Calculated properties

Q: What does rVV10 give for triclinic C4H4Br2 in P-1?
A: The atomic volume is 14.1 A^3/atom.

Task: estimate the DFT-PBEsol result for rhombohedral CdHg3Se4 in R3m.
Answer: atomic volume 28.8 A^3/atom

Task: estimate the SevenNet-0+D3(BJ) (machine-learned potential) result for trigonal Cd3ZnS3Te in P3m1 (+1% uniaxial strain along [11-20]).
Answer: atomic volume 25.8 A^3/atom

Q: What does HSE12 give for cubic HfBi in P213?
A: The atomic volume is 23.6 A^3/atom.

Task: estimate the WC result for cubic CaSiS3 in Pm-3m.
Answer: atomic volume 19.1 A^3/atom

Q: What does HISS give for Cr3C in Pnma?
A: The atomic volume is 9.2 A^3/atom.

Q: What does DFT-PBEsol give for monoclinic In3AsSb2 in Cm (-0.8% uniaxial strain along [010])?
A: The atomic volume is 25.2 A^3/atom.

Q: What does DFT-PBEsol give for ZrAl3-type Pd3In in I4/mmm (+1% biaxial strain in the (001) plane)?
A: The atomic volume is 15.7 A^3/atom.

Task: estimate the DFT (r2SCAN) result for rhombohedral Cd6BeS3Te4 in R3m (at 8 GPa).
Answer: atomic volume 25.7 A^3/atom

Task: estimate the hybrid DFT (HSE06) result for GaAl2P2As in P3m1.
Answer: atomic volume 21.2 A^3/atom

Q: What does DFT-PBEsol give for trigonal SrGe2Te3 in P-3m1?
A: The atomic volume is 29.1 A^3/atom.

Q: What does PET-OMat-S (machine-learned potential) give for FeSbSe in P21/c (-1.2% biaxial strain in the (001) plane)?
A: The atomic volume is 17.8 A^3/atom.

Q: What does DFT (r2SCAN) give for trigonal Pb5SnSe6 in P-3m1 (+1% biaxial strain in the (11-20) plane)?
A: The atomic volume is 29.5 A^3/atom.

Task: estimate the rVV10 result for monoclinic C18H8N4O2 in C2/m (at 1.5 GPa).
Answer: atomic volume 9.0 A^3/atom
As measured, C18H8N4O2 (C2/m) at ambient pressure has a volume of 10.04 Å³/atom (296 K, diffraction).

Task: estimate the DFT (LDA) result for LiAlSe2 in Aem2.
Answer: atomic volume 22.3 A^3/atom

Q: What does rVV10 give for orthorhombic C10H6N4O4 in Fmmm (at 0.5 GPa)?
A: The atomic volume is 9.3 A^3/atom.
In the lab, C10H6N4O4 (Fmmm) at ambient pressure shows a volume of 9.86 Å³/atom (293 K, diffraction).

Task: estimate the DFT-PBEsol result for Zr3W2 in I4/mmm (-0.8% uniaxial strain along [001]).
Answer: atomic volume 19.0 A^3/atom

Task: estimate the DFT (r2SCAN) result for rhombohedral Cd3Pb4S3Se4 in R3m.
Answer: atomic volume 25.3 A^3/atom

Task: estimate the DFT (LDA) result for C4H10N2O4 in P212121 (at 8 GPa).
Answer: atomic volume 6.3 A^3/atom
In the lab, C4H10N2O4 (P212121) at ambient pressure shows a volume of 8.11 Å³/atom (diffraction).

Task: estimate the DFT-PBEsol result for tetragonal YScGa6 in P4/mmm.
Answer: atomic volume 17.6 A^3/atom

Q: What does SevenNet-l3i5 (machine-learned potential) give for rhombohedral sodium indate in R-3m?
A: The atomic volume is 12.9 A^3/atom.

Q: What does HISS give for Mo3Co2NiSi3 in P3m1 (+1% uniaxial strain along [1-100])?
A: The atomic volume is 13.8 A^3/atom.

Q: What does non-SCC DFTB (tight binding) give for moganite (SiO2) in C2/c?
A: The atomic volume is 12.5 A^3/atom.
When it is measured, the volume is 12.67 Å³/atom (298 K, diffraction).

Task: estimate the PBEsol+D3(BJ) result for rhombohedral As2SSe2 in R-3m (at 2 GPa).
Answer: atomic volume 20.4 A^3/atom

Q: What does DFT (r2SCAN) give for trigonal Ca3Mg6Sb2PAs3 in P31m?
A: The atomic volume is 24.7 A^3/atom.

Task: estimate the DFT (r2SCAN) result for monoclinic Ca2LaNbO6 in C2/m.
Answer: atomic volume 14.3 A^3/atom

Q: What does DFT-PBEsol give for monoclinic TaNb2Mo3 in P2/m (-1% biaxial strain in the (001) plane)?
A: The atomic volume is 16.2 A^3/atom.

Q: What does r2SCAN+D3(BJ) give for monoclinic C34H24Se2 in C2/c?
A: The atomic volume is 9.8 A^3/atom.

Task: estimate the PET-OMAD-S (machine-learned potential) result for tetragonal Pb4CdTe5 in I4/mmm.
Answer: atomic volume 32.2 A^3/atom

Task: estimate the DFT-PBEsol result for monoclinic calcium pyroniobate in C2/m (-2% biaxial strain in the (001) plane).
Answer: atomic volume 15.6 A^3/atom
As measured, unstrained Ca2Nb2O7 (Pna21) has a volume of 12.73 Å³/atom (293 K, diffraction).

Task: estimate the PET-MAD-S 1.6 (machine-learned potential) result for monoclinic CuHg2AlSe4 in Cm.
Answer: atomic volume 25.4 A^3/atom

Task: estimate the CHGNet 0.3.0 (machine-learned potential) result for orthorhombic uranous-uranic oxide in Cmmm (+1.5% biaxial strain in the (010) plane).
Answer: atomic volume 15.7 A^3/atom
Experimentally, unstrained U3O8 (C222) has a volume of 15.08 Å³/atom (diffraction).